Sb7 Ti2 Zr8 (Pnnm); DFT (r2SCAN); magnetization M: 0.0 μ_B/atom
Ag1 Te2 Y1 (P3m1); r2SCAN+rVV10; crystallographic density D_x: 5.99 g/cm³; energy relative to competing phases: 31 meV/atom; cohesion energy: 4.18 eV/atom [expt.: density 6.6 g/cm³ (trigonal, CuScS2 type, X-ray)]
B2 Ir2 Ti3 (Cmmm), wavelength: 633, thickness: 10; r2SCAN, from the optical spectrum; intraband plasma frequency: 4.38 eV
Ce1 Ni1 Sn1 (F-43m), temperature: 300; Boltzmann equation in PET-OMat (on a structure that the potential relaxed and DFT didn't); average κ_L at 300 K (MLIP, BTE): 5.00 W m-1 K-1; κ_ph at 300 K along the most thermally conductive direction, from the BTE using a machine learning potential (MLP): 5.00 W m-1 K-1; lowest directional lattice thermal conductivity at 300 K from the Boltzmann transport equation with a machine-learning interatomic potential: 5.00 W m-1 K-1; ratio of κ_L along the most conductive direction to that along the least conductive at 300 K (Boltzmann transport, ML interatomic potential): 1.00; isotropic average of κ_l at 300 K in the absence of isotopic disorder (MLFF-based Boltzmann transport calculation): 5.10 W m-1 K-1; avg. phonon linewidth/frequency (300 K, BTE, ML potential): 1.6 %
In1 K1 S2 (R-3m); DFT (r2SCAN); cell volume per atom: 24 Å³ per atom [expt.: In1 K1 S2 (C2/c): volume 27.91 Å³/atom (diffraction)]
Ag3 K3 P2 (R-3m); DD-r2SCANH with spin-orbit coupling; minimum direct energy gap less the fundamental gap with the dielectric-dependent hybrid DD-r²SCANH: 0.00 eV
Cd1 In2 Pd2 (P-3m1); DFT (PBEsol); magnetization M: 0.0 μ_B/atom
K1 N2 Ta1 (I-42d); DFT (r2SCAN); crystallographic density D_x: 5.61 g/cm³; energy relative to competing phases: 7 meV/atom; cohesion energy: 5.71 eV/atom